Simulation summary

When antifluorite lithium telluride is calculated with the RPA on the volume (on PBE's orbitals), the V$_{RPA}$ is 22.54 Å3/atom. Experimentally, Li2Te (Fm-3m) has a volume of 22.93 Å³/atom (diffraction).